First-principles data

| Formula | Symmetry | Theory | Mean atomic volume [Å3/atom] | experiment |
|---|---|---|---|---|
| kawazulite (Bi₂SeTe₂) | - | PBE+D3 | 32.7 | - |
| L10 NiFe | - | EAM (force field) | 10.3 | volume 11.49 Å³/atom (diffraction) |
| In₃GaSbP₃ | R3m | PBEsol | 26.1 | - |
| NaCu4S2O2 | P3m1 | PBEsol | 13.7 | - |